First-principles data

PBEsol+DMFT run on Hf2NiAg (space group Fm-3m, #225) finished: largest lasting moment of a d shell in the paramagnet = 0.125 μB, largest instantaneous moment of a d shell = 1.055 μB, mass enhancement of the quasiparticles = 1.104
SevenNet-l3i5 (machine-learned potential) run on RhCu2Al4 (space group R-3m, #166) finished: lowest optical phonon at the zone centre (negative if imaginary) = 75.89 cm⁻¹
DFT (PBEsol) run on Cu2NiPt (space group P4/mmm, #123) (remark: doubtful: the average over energy may be far from the value at the Fermi level itself, and can even change the other way) finished: density of states within about 0.2 eV of the Fermi level = 1.249 states/eV per atom
HSE06 hybrid DFT run on Cs4AgI3 (space group Cmmm) finished: calculated band gap = 2.58 eV
r²SCAN+D3(BJ)-ATM run on ZrTiS4Br4 (space group C2, #5) (remark: doubtful) finished: mean electron mass = 3.15 electron masses
PET-OMAD-S (machine-learned potential) run on SrIrGe2 (space group R-3m, #166), +2.25% biaxial strain in the (0001) plane, other dimensions held (remark: without LO-TO splitting) finished: top optical phonon = 173 cm⁻¹
PET-OMat-S (machine-learned potential) run on ilmenite-type ZnSiO3 (space group R-3, #148) finished: volume = 9.3 Å³ per atom [expt.: ZnSiO3 (C2/c): volume = 11.05 Å³/atom (diffraction)]
PET-MAD-S 1.6 (machine-learned potential) run on Al5AsSb4 (space group R3m, #160), at 2 GPa finished: mean lattice thermal conductivity at 300 K = 28.78 W/(m K), lattice thermal conductivity across the c axis at 300 K = 31.27 W/(m K), mean lattice thermal conductivity at 300 K with a single isotope of each element = 29.21 W/(m K)
HSE06 hybrid DFT run on RuCuAl (space group Fmmm) finished: density of states within about 0.2 eV of the Fermi level = 0.293 states/eV per atom
DFT (PBEsol) run on cubic Fe3O4, -1.5% uniaxial strain along [001] (remark: doubtful) finished: energy relative to the unstrained cell = 0.426 meV/atom, uniaxial stress, positive in tension = -1.114 GPa
DFT (PBEsol) run on HgCd3Te4 (space group Amm2) finished: volume = 34.3 Å³ per atom
DFT (PBEsol) run on La2PtSe (space group R-3m, #166) finished: elastic constant C13 = 55.03 GPa, elastic constant C33 = 121.9 GPa, elastic constant C44 = 25.41 GPa, Poisson's ratio (Hill average) = 0.330, longitudinal speed of sound in a polycrystal = 3.592 km/s, transverse speed of sound in a polycrystal = 1.809 km/s
SCAN+rVV10 run on BaAlSb2O8 (space group P-3m1) finished: density of states within about 0.4 eV of the Fermi level = 0.769 states/eV per atom
DD-RSH-CAM run on Sr2IrH5 (space group I4mm, #107), +1.2% uniaxial strain along [001] finished: calculated band gap = 1.53 eV
GFN1-xTB (tight binding) run on Ti6O (space group P-31m, #162), +3.6% uniaxial strain along [0001], other dimensions held (remark: without LO-TO splitting) finished: top optical phonon = 295 cm⁻¹
r2SCAN meta-GGA run on ScSO (space group Cm, #8) finished: mean electronic relative permittivity = 6.359, long-wavelength refractive index (mean over directions) = 2.522